Measurements on bulk PdSe2 (layered pentagonal, Pbca) find a band gap of 0.49 eV (300 K, photoconductor spectral response). PBE predicts that a (100)-oriented orthorhombic PdSe2 surface (t_film = 9.5 Å) has a theoretical electronic band gap of 0.00 eV. PBEsol gives MgSnSb2 (space group R3m) a DOS near EF (about ±0.2 eV) of 0.170 states/eV per atom and an average vF of 3.660 10⁵ m/s. When BN (cubic, F-43m) is measured, the electron affinity is -0.3 eV. vdW-DF2 predicts that a (10-10)-oriented w-BN surface (t_film = 4.4 Å) has an electron affinity of 1.24 eV. HSE06 gives a neutral Hf vacancy in a sheet of HfSSe (supercell size: 36 atoms) an E_vac − E_VBM of 6.53 eV.